PbSr3Se3S (No. 221) by HSE06 -> volume per atom 29.5 A^3/atom
InMgSiSe3 (No. 162) by r2SCAN+rVV10 -> volume per atom 25.8 A^3/atom
RhCsSb (No. 129) by optB88-vdW -> volume per atom 36.5 A^3/atom
SnK2S3 (No. 63) by r2SCAN+rVV10 -> volume per atom 28.6 A^3/atom
SnMgLi2Te4 (No. 10) by r2SCAN+rVV10 -> volume per atom 26.2 A^3/atom
Mg3SbBr3 (No. 221) by r2SCAN+rVV10 -> volume per atom 25.7 A^3/atom
ZrHCl (No. 166) by GGA-PBE -> volume per atom 17.0 A^3/atom
RhSb (No. 194) by r²SCAN -> volume per atom 19.2 A^3/atom [experimental value: RhSb (Pnma): volume 18.26 Å³/atom (diffraction)]
Cu3La3Sb4 (No. 220) by r²SCAN -> volume per atom 24.2 A^3/atom
NiCr3H4 (No. 123) by r²SCAN -> volume per atom 7.8 A^3/atom
CdMg2As2 (No. 156) by r2SCAN+rVV10 -> volume per atom 21.5 A^3/atom
CdAu2Y2 (No. 127) by r²SCAN -> volume per atom 23.3 A^3/atom